First-principles data

PET-OMat-S (machine-learned potential) gives ordered In$_{0.5}$Al$_{0.5}$P$_{0.5}$Sb$_{0.5}$ [P3m1] a mean atomic volume of 27.9 A^3/atom.
DFT-PBEsol predicts that Mo1 Si4 Ti3 [Pmmm] has a mean atomic volume of 14.1 A^3/atom.
DFT-r2SCAN predicts that As2 La8 S3 Sb3 [C2/m] (-1% uniaxial strain parallel to [001]) has a mean atomic volume of 30.3 A^3/atom.
DFT-HSE06 gives B1 Co1 [I4$_{1}$/amd] (-1% (001) biaxial strain) a mean atomic volume of 7.4 A^3/atom. In the lab, unstrained B1 Co1 (Pnma) shows a volume of 7.86 Å³/atom (diffraction).